Simulation summary

Pt3NiSiGe3 in Pm by DFT-PBE → average DOS within approximately ±0.2 eV of the Fermi level 0.291 states/eV per atom
Ga2O3 in R3m, No. 160 by AM05 (remark: without LO-TO splitting) → highest-frequency Γ mode without LO–TO splitting 677 cm-1 [experiment: Ga2O3 (beta (monoclinic), C2/m): highest zone-centre phonon 766.2 cm⁻¹ (single crystal, Raman spectroscopy)]
CuZnO2 in Cm, No. 8, P = 12 GPa by DFT-PBEsol → unit cell dimension a 11.75 Å, unit-cell parameter b 3.061 Å, lattice parameter c 5.384 Å, density ρ 6.267 g/cm3, mean nearest-neighbor separation 1.888 Å, mean distance d_avg of the 4 nearest atoms from the Cu site 1.905 Å
rhombohedral perovskite KNbO3, +1% [11-20] uniaxial strain by DFT-PBEsol → calculated band gap Eg 2.04 eV
ordered PtPdGe0.5Si1.5 in Pm, No. 6, (001)-plane biaxial strain: -2% by DFT-PBEsol → unit cell dimension a 5.500 Å, unit-cell parameter b 3.490 Å, lattice parameter c 6.156 Å, density ρ 10.68 g/cm3, mean nearest-neighbor separation 2.428 Å, shortest Pt nearest-neighbour distance 2.414 Å
L12 Pt3Zn in Pm-3m by MACE-MPA-0 (machine-learned potential) → arithmetic mean of the Voigt and Reuss shear moduli 65.32 GPa, Hill Young's modulus EH 176.8 GPa, stiffness matrix element C11 253.8 GPa, stiffness matrix element C12 175.0 GPa, stiffness matrix element C44 91.65 GPa, VRH Poisson's ratio 0.353
Al4C2Sn in R3m by DFT-r2SCAN (remark: doubtful: it includes the strain energy of another functional's geometry) → formation energy per atom 0.05 eV atom⁻¹
HgTe in F-43m by revPBE+D3(BJ) → V/N 35.0 Å3/atom [experiment: volume 33.70 Å³/atom (diffraction)]